## PdRb2F5 (P4/mmm), (100) in-plane biaxial strain of +1.2%
DFT-PBEsol results
remark: without LO-TO splitting
highest-frequency Γ mode without LO–TO splitting: 537 1/cm

## RbCdClBr2 (P21/m)
DFT-r2SCAN results
remark: without LO-TO splitting
highest-frequency Γ mode without LO–TO splitting: 255 1/cm

## 2H-CuYO2 (P6_3/mmc), +1.6% [0001] uniaxial strain
DFT-PBEsol results
remark: without LO-TO splitting
highest-frequency Γ mode without LO–TO splitting: 709 1/cm

## Al2Ga2BAs5 (R3m)
DFT-PBEsol results
remark: without LO-TO splitting
highest-frequency Γ mode without LO–TO splitting: 626 1/cm

## InSrCsI6 (P312)
PET-MAD-S 1.6 (machine-learned potential) results
remark: without LO-TO splitting
highest-frequency Γ mode without LO–TO splitting: 147 1/cm

## Ni4Ta (I4/m)
EAM (force field) results
remark: without LO-TO splitting
highest-frequency Γ mode without LO–TO splitting: 286 1/cm

## CdY2Ag (P4/mmm), -2.4% biaxial strain in the (001) plane
DFT-PBEsol results
remark: doubtful: differences from other cells or methods may come from unequal k-meshes, smearings or other settings; without LO-TO splitting
highest-frequency Γ mode without LO–TO splitting: 145 1/cm

## GaAgZr2 (P4/mmm)
AM05 results
remark: without LO-TO splitting
highest-frequency Γ mode without LO–TO splitting: 221 1/cm

## LaIr2In2 (I4/mmm)
DFT-PBEsol results
remark: without LO-TO splitting
highest-frequency Γ mode without LO–TO splitting: 213 1/cm

## GaAuO2 (P6_3/mmc)
DFT-PBEsol results
remark: without LO-TO splitting
highest-frequency Γ mode without LO–TO splitting: 692 1/cm

## CuNb2 (Fmmm)
DFT-r2SCAN results
remark: without LO-TO splitting
highest-frequency Γ mode without LO–TO splitting: 211 1/cm

## IrSrKH6 (F-43m)
DFT (LDA) results
remark: without LO-TO splitting
highest-frequency Γ mode without LO–TO splitting: 2041 1/cm

## GaAlLu2N4 (C2/m), at the lattice parameters of Sc2AlGaN4
DFT-r2SCAN results
remark: without LO-TO splitting
highest-frequency Γ mode without LO–TO splitting: 727 1/cm

## KAuO2 (potassium aurate) (Cmcm)
DFT-r2SCAN results
remark: without LO-TO splitting
highest-frequency Γ mode without LO–TO splitting: 608 1/cm

## K2AgPO4 (I-42m)
DFT-PBEsol results
remark: without LO-TO splitting
highest-frequency Γ mode without LO–TO splitting: 953 1/cm

## zircon-type lutetium orthovanadate, (001) in-plane biaxial strain of +1.6%
SevenNet-0+D3(BJ) (machine-learned potential) results
remark: without LO-TO splitting
highest-frequency Γ mode without LO–TO splitting: 869 1/cm
expt.: unstrained LuVO4 (I41/amd): highest zone-centre phonon 899 cm⁻¹ (Raman)

## Sn2Cu2Ca (C2/m)
DFT-HSE06 results
remark: without LO-TO splitting
highest-frequency Γ mode without LO–TO splitting: 213 1/cm

## GaAl3Mg4As4O4 (P1)
DFT-r2SCAN results
remark: without LO-TO splitting
highest-frequency Γ mode without LO–TO splitting: 608 1/cm

## Ir2CuZn3 (Cmmm), on the lattice of Ir2AuZn3
PET-OMAD-S (machine-learned potential) results
remark: without LO-TO splitting
highest-frequency Γ mode without LO–TO splitting: 234 1/cm

## CuTe (copper monotelluride) (P4_2/mnm)
SevenNet-0 (machine-learned potential) results
remark: without LO-TO splitting
highest-frequency Γ mode without LO–TO splitting: 194 1/cm

## ordered In0.8Ga0.2As (I-4), at the lattice parameters of In4GaP5
DFT-PBEsol results
remark: without LO-TO splitting
highest-frequency Γ mode without LO–TO splitting: 287 1/cm
expt.: unstrained In0.8Ga0.2As (alloy, F-43m): highest zone-centre phonon 250 cm⁻¹ (far-infrared reflectivity)

## AlGa2Tl2Sb5 (R3m)
DFT-PBEsol results
remark: without LO-TO splitting
highest-frequency Γ mode without LO–TO splitting: 304 1/cm

## CaCu4P2 (R-3m)
DFT-HSE06 results
remark: without LO-TO splitting
highest-frequency Γ mode without LO–TO splitting: 286 1/cm

## Bi2OTe2 (Cmc2_1)
DFT-r2SCAN results
remark: without LO-TO splitting
highest-frequency Γ mode without LO–TO splitting: 489 1/cm